1. orthorhombic NbPSe (Immm): PBE calculated density 6.36 g/cm^3, decomposition energy (negative if stable) 56 meV/atom, atomization energy per atom 5.10 eV per atom, Fermi-level density of states 0.42 per eV per atom
2. cubic IrZn (Pm-3m), (211) facet: r²SCAN E_surf 2.07 J/m²
3. tetragonal Pt3U (I4/mmm): r²SCAN mean atomic volume 17.9 A^3/atom [experiment: Pt3U (P63/mmc): volume 17.62 Å³/atom (diffraction)]
4. LaPtAgPbSn (P4/nmm): PBEsol net magnetization 0.00 μB per atom
5. ZnTe, doped with 10^17.4 cm⁻³ As, grown at 1000 °C with anion share 0.2: VASP (PBEsol with hybrid band edges) (remark: in holes, at the solubility limit) log10 of the doping limit per cubic centimeter 19.54
6. Ba2Mg(BO3)2 (R-3m): r²SCAN net magnetization 0.00 μB per atom
7. CaZnOS (P63mc): a hybrid's calculation of manganese's light (HSE06 ΔSCF on r²SCAN+U's structure, scaled to measurement) emission energy E_em of Mn²⁺ 1.94 eV
8. rutile (titanium dioxide): r²SCAN mean atomic volume 10.4 A^3/atom [experiment: volume 10.39 Å³/atom (diffraction)]
9. tetragonal rubidium tin bromide (P4/mbm): HSE06 calculated energy gap 1.09 eV
10. tetragonal CaRh2Si2 (I4/mmm), (001) facet: r²SCAN+rVV10 E_surf 1.50 J/m²
11. B1 barium sulfide: r²SCAN E_f -2.43 eV per atom [experiment: formation enthalpy -2.39 eV/atom (298 K)]
12. MnP-type platinum monogermanide (Pnma): r²SCAN calculated density 13.54 g/cm^3, decomposition energy (negative if stable) -32 meV/atom, atomization energy per atom 5.25 eV per atom, Fermi-level density of states 0.24 per eV per atom
13. tetragonal CoDySi3 (I4mm): r²SCAN E_f -0.63 eV per atom
14. tetragonal AuGaPdZn (P4/nmm): PBE mean atomic volume 15.7 A^3/atom
15. cubic SiTh3 (Pm-3m), (100) facet: PBE WF 3.04 eV
16. TiNiSi-type LaPdSn: PBEsol calculated density 8.53 g/cm^3, Fermi-level density of states 0.89 per eV per atom